Calculated properties

At the PBEsol+DMFT level, Sc2CoAg [No. 123] shows a largest screened d-shell local moment in the paramagnetic phase of 0.431 μ_B, a largest instantaneous d-shell moment m_inst of 1.488 μ_B and a quasi-particle mass in units of the bare band mass of 1.423.
According to DFT (PBEsol), Mg3ZnSe4 [R-3m] has a formation energy of -1.03 eV/atom.
According to PBEsol+DMFT, NaAlVO4 [No. 82] has a largest screened d-shell local moment in the paramagnetic phase of 0.969 μ_B and a largest instantaneous d-shell moment m_inst of 1.534 μ_B.
At the DFT (r2SCAN) level, MnP-type platinum monogermanide [No. 62] shows a volume per atom of 16.4 Å3/atom. As measured, it has a volume of 16.08 Å³/atom (diffraction).
According to TM, Cd3STeSe [Cm] has a formation energy of -0.46 eV/atom.
At the PET-MAD-S 1.6 (machine-learned potential) level, HfAlC2 [No. 123] (uniaxial [001] strain of +1.2%) (remark: without LO-TO splitting) shows a top zone-centre optical mode of 677 cm-1.
At the DFT (PBEsol) level, Zr3TeSe2 [No. 155] shows a VRH shear modulus G of 71.69 GPa, a polycrystalline Young's modulus (Hill) of 179.3 GPa, an ω_max(Γ) of the simulation cell of 250.3 cm-1, a formation energy referenced to the P-6m2 phases of ZrTe and ZrSe of 47.84 meV/atom, a Poisson's ratio (Voigt–Reuss–Hill average) of 0.250 and a longitudinal sound speed in the polycrystalline material of 5.376 km s⁻¹.
According to DFT-LDA, GeBi2SeTe3 [No. 160] has a lowest optical-branch frequency at the BZ center (negative for an imaginary mode) of 38.33 cm-1.
At the GFN1-xTB (tight binding) level, ordered Ga0.5Al0.5P0.75Sb0.25 [No. 160] (remark: without LO-TO splitting) shows a top zone-centre optical mode of 453 cm-1.
According to rSCAN, MgVO3 [No. 63] (uniaxial [001] strain of -2%) has a maximum local spin moment of 1.013 μ_B.
According to DFT (PBEsol), rock-salt hafnium nitride [No. 225] has a volume per atom of 11.4 Å3/atom. When it is measured, the volume is 11.53 Å³/atom (diffraction).
According to PET-OMat-S (machine-learned potential), HfWGa4 [No. 216] has a formation energy of 0.09 eV/atom.
At the HISS level, tellurium dioxide [No. 5] (+3% biaxial strain parallel to (100), zero out-of-plane strain) shows a calculated bandgap energy of 5.02 eV. As measured, unstrained TeO2 (amorphous) has an optical gap of 3.37 eV.
At the HSEsol level, Sr2MnMgO2Se2 [No. 8] shows a volume per atom of 21.0 Å3/atom.
According to DFT (r2SCAN), MoPAs [C2/m] has a formation energy of -0.40 eV/atom.
According to SevenNet-l3i5+D3(BJ) (machine-learned potential), LuZn3InO6 [No. 160] has a VRH shear modulus G of 44.08 GPa, a polycrystalline Young's modulus (Hill) of 119.4 GPa, a C11 of 223.0 GPa, a C12 of 147.6 GPa, a C13 of 78.41 GPa and a C33 of 197.8 GPa.